DFT results

Q: What does r²SCAN give for tetragonal KBa4Be2Ti2B6O18ICl2 (space group No. 102)?
A: The magnetic moment is 0.00 Bohr magnetons per atom.

Task: estimate the r2SCAN+rVV10 result for NaCuInAlTe4 (space group I-4).
Answer: E_f -0.52 eV atom⁻¹

Task: estimate the r²SCAN result for orthorhombic Mo4TcSiB2 (space group No. 42).
Answer: volume 12.4 Å³ per atom

Task: estimate the r²SCAN result for hexagonal DyCdGa (space group No. 186) (remark: 4f moments left out).
Answer: magnetic moment 0.00 Bohr magnetons per atom

Task: estimate the r²SCAN result for rhombohedral Pt2TeSe (space group No. 160).
Answer: volume 22.0 Å³ per atom

Q: What does MPB, on r2SCAN with the gap of HSE06 give for orthorhombic BeAl2SiS6 (space group No. 36)?
A: The shortest wavelength with anomalous dispersion in a waveguide is 676 nm.

Q: What does the Bethe-Salpeter equation (on r2SCAN's bands) give for tetragonal CuAl3P2Se2 (space group No. 115)?
A: The E_b^BSE (lowest singlet exciton) is 0.139 eV, the singlet–triplet exchange splitting of the lowest exciton is 2.8 meV and the offset above S_1 of the lowest singlet exciton that is not optically dark is 139 meV.

Task: estimate the r2SCAN+rVV10 result for monoclinic NaPO2F2 (space group No. 15).
Answer: incompressibility 17 GPa

Q: What does HSE06+D3 give for tetragonal AgBTe2 (space group No. 122)?
A: The E_f is 0.13 eV atom⁻¹.

Q: What does phonons alone in r2SCAN, at 300 K give for hexagonal CrOs3B8 (space group No. 194)?
A: The r2SCAN electron mean free path at 300 K is 17.0 nm.

Task: estimate the r²SCAN result for hexagonal BaAg4Al (space group No. 187).
Answer: volumetric mass density 7.34 g/cm^3, formation energy with respect to competing phases 64 meV/atom, energy of cohesion 3.02 eV atom⁻¹ and density of states at the Fermi level 0.48 per eV per atom

Q: What does r²SCAN give for monoclinic BiGaO3 (space group No. 7)?
A: The calculated band gap is 2.91 eV.

Q: What does r²SCAN give for tetragonal MgZn4Be3Te8 (space group No. 81)?
A: The volume is 26.8 Å³ per atom.

Task: estimate the r2SCAN, for the best-conducting or the mean polarisation result for trigonal Mg4Ti2Ta3N9 (space group No. 164) (remark: above a zero of ε1 at 2.01 eV that is too damped to count).
Answer: lowest plasmon energy for the electric field along the most conductive direction or averaged over directions 22.21 eV

Task: estimate the Meep, on r2SCAN+rVV10 with the gap of HSE06 result for rhombohedral Sc2Te2Se (space group No. 166) (gap: HSE06, wavelength: 193, period: 100, width: 30, height: 150).
Answer: extinction ratio of the wire grid at 193 nm 22.6 dB and transmission of the wire grid at 193 nm 28 %

Task: estimate the r2SCAN+rVV10 result for tetragonal Ag2CdSnS4 (space group No. 82).
Answer: E_f -0.44 eV atom⁻¹
When Ag2CdSnS4 (phase not stated) is measured, the formation enthalpy is -383.3 kJ/mol (298 K).

Task: estimate the r²SCAN result for the (112) surface of chalcopyrite ZnSnN2 (space group I-42d) (remark: may be polar).
Answer: surface formation energy 1.99 J m⁻²

Task: estimate the r2SCAN+U result for NiAs2O4 (space group P42/mbc).
Answer: max. atomic moment 1.70 Bohr magnetons, J_s 0.00 T and energetic preference for ferromagnetism over the lowest-lying alternative ordering -7 meV per magnetic atom

Task: estimate the PBEsol result for cubic Zr6NbN8 (space group No. 225).
Answer: E_f -1.74 eV atom⁻¹

Q: What does HSE06 give for tetragonal CaPbSe2 (space group No. 123)?
A: The assured hole Fermi surface complexity factor (HSE06) is 1.6, the assured m*_DOS,h (HSE06) is 0.11 m_e, the HSE06 conduction-band complexity factor is 1.7, the effective mass m* of electrons along the axis of smallest mass from the HSE06 hybrid functional is 0.07 m_e, the m_e* (HSE06, heaviest direction) is 0.08 m_e and the minimum same-k energy spacing from the lowest conduction band to the next near the conduction band minimum in HSE06 is 1.27 eV.

Q: What does r²SCAN give for Sr3Pd2S (space group Cmmm)?
A: The volume is 27.9 Å³ per atom.

Task: estimate the a learned potential, harmonic, on a structure that the potential relaxed and DFT didn't result for Cu2MgTiO4 (space group C2/m).
Answer: minimum optical mode frequency at Γ from a machine-learning force field (MLFF, imaginary modes negative) 91 cm⁻¹, maximum phonon frequency at Γ from a machine-learned interatomic potential (no NAC) 746 cm⁻¹, MLIP-predicted frequency of the softest cell-doubling mode (negative for an unstable mode) -40 cm⁻¹, most negative phonon frequency (MLIP, 0 if no imaginary modes) -40 cm⁻¹ and highest phonon frequency from a machine-learned interatomic potential 810 cm⁻¹

Q: What does r2SCAN, from the Fermi surface give for Y5Cu2Bi (space group I4/mcm)?
A: The mean plasma frequency is 2.10 eV.

Q: What does PBEsol give for tetragonal Fe5OsBe4Si6 (100) (space group No. 123) (spin-paired calculation)?
A: The surface formation energy is 2.10 J m⁻².

Task: estimate the r2SCAN+U result for monoclinic Bi3Co2NbO9 (space group No. 7).
Answer: E_f -1.73 eV atom⁻¹

Q: What does r²SCAN give for tetragonal UNi2Si2 (space group No. 139)?
A: The hyperbolic bandwidth is 0.00 eV, the chroma C* is 12, the color coordinate L* is 75, the CIELAB red–green component is -1, the CIE 1976 colour parameter b* is 12 and the smallest principal value of ħω_p is 2.49 eV.

Q: What does HSE06 give for LaLuSc2O6 (space group Pmc21) (temperature: 300)?
A: The lattice thermal conductivity along the most conductive direction at 300 K from the Boltzmann transport equation with HSE06 is 2.17 W/m-K, the isotropic average of κ_l at 300 K in the absence of isotopic disorder (HSE06 Boltzmann transport calculation) is 1.97 W/m-K, the τ_4ph⁻¹/τ_tot⁻¹ for heat-carrying phonons at T = 300 K (HSE06, Boltzmann equation) is 21.0 %, the cutoff MFP giving half of the total lattice thermal conductivity at 300 K by the BTE with the HSE06 hybrid functional is 21.8 nm, the lattice contribution to the a-axis thermal conductivity at 300 K (HSE06 + BTE) is 1.69 W/m-K and the κ_L along b at 300 K (BTE, HSE06) is 2.17 W/m-K.

Q: What does HSE06+D3 give for orthorhombic CuNb2HSe2S2 (space group No. 51)?
A: The calculated band gap is 0.76 eV.

Q: What does r²SCAN give for tetragonal CaMnB4 (210) (space group No. 123)?
A: The E_vac − E_F is 2.85 eV.

Task: estimate the r²SCAN result for Al3Ti2SbSiO13 (space group P3).
Answer: volume 11.3 Å³ per atom

Task: estimate the HSE06 result for monoclinic gallium orthoniobate (space group No. 12).
Answer: volume 12.4 Å³ per atom
Experimentally, GaNbO4 (C2) has a volume of 12.59 Å³/atom (diffraction).

Q: What does r2SCANh give for monoclinic Mg11HgAs8 (space group No. 5)?
A: The E_f is -0.73 eV atom⁻¹.